1. CaMg4Sc (space group F-43m, No. 216): PBE+U cell volume per atom 25.7 Å³ per atom
2. wurtzite AlP (space group P63mc, No. 186): WC cell volume per atom 20.5 Å³ per atom
3. α-quartz SiO2 (space group P3121), +2.25% biaxial strain in the (0001) plane: non-SCC DFTB (tight binding) cell volume per atom 12.9 Å³ per atom; vs experiment: unstrained SiO2 (P3221): volume 12.56 Å³/atom (diffraction)
4. PtS2 (space group Pa-3, No. 205): GFN1-xTB (tight binding) cell volume per atom 17.8 Å³ per atom; vs experiment: PtS2 (P-3m1): volume 18.26 Å³/atom (diffraction)
5. In3GaTe2Se2 (space group P3m1, No. 156), (0001) in-plane biaxial strain of +1%: PBE+D3(BJ) cell volume per atom 31.3 Å³ per atom
6. Sr2Zn4TlIn (space group R-3m): DFT (PBEsol) cell volume per atom 22.2 Å³ per atom
7. Sr2HfTiO6 (space group P4/mmm, No. 123), P = 8 GPa: DFT (PBEsol) cell volume per atom 12.4 Å³ per atom
8. GeSiO4 (space group Cmmm, No. 65), under uniaxial strain of +1.5% in the [100] direction: DFT (PBEsol) cell volume per atom 8.7 Å³ per atom